Calculated properties

Task: estimate the PBE0 result for Ca4HfTi3Si4O20 in P-1.
Answer: computed Eg 5.7 eV

Q: What does DD-r2SCANH with spin-orbit coupling give for ordered chalcopyrite zinc tin phosphide?
A: The computed Eg is 1.7 eV.
Measurements on it find a band gap of 1.6 eV (chalcopyrite).

Task: estimate the r2SCAN+rVV10 result for rock-salt YTe in Fm-3m.
Answer: net transport spin polarization along the majority-spin direction 0.00 %, RMS Fermi velocity vF,rms 8.28 10⁵ m/s, smallest principal plasma frequency 5.93 eV, ρλ product 12.0 10⁻¹⁶ Ω m², product of bulk resistivity and mean free path along the most favourable axis 12.0 10⁻¹⁶ Ω m² and highest ρλ among the transport axes 12.0 10⁻¹⁶ Ω m²

Task: estimate the r2SCAN+U result for LuCuO3 in Ama2.
Answer: computed Kane energy at the minimum direct band gap 0.01 eV, computed absorption onset relative to the band gap 0.55 eV, 589 nm birefringence 0.696 and real part of the complex refractive index at 589 nm 3.04

Q: What does r2SCAN give for VRu2Rh8Ir in P4/mmm?
A: The crystal density is 12.87 g/cc, the signed distance to the hull of all other phases (positive above) is 3 meV atom⁻¹, the cohesive energy per atom is 5.82 eV atom⁻¹ and the density of states at the Fermi level is 0.90 per eV per atom.

Task: estimate the r2SCAN result for LiLuTiO4 in Pnma.
Answer: modulus of rigidity 66 GPa and Young's modulus of elasticity 168 GPa

Task: estimate the r2SCAN result for IrSn4 in P3121.
Answer: net spin moment 0.0 μ_B/atom

Task: estimate the r2SCAN result for SiPN3 in Cc.
Answer: crystal density 2.99 g/cc and cohesive energy per atom 5.30 eV atom⁻¹